Computed values

1. TlF [P213]: DFT-PBE volume 25 Å³ per atom; vs experiment: TlF (Pma2): volume = 21.63 Å³/atom (diffraction)
2. Mn2Rb3F9 [Cm, #8]: r²SCAN+U+rVV10 formation energy -2.9 eV per atom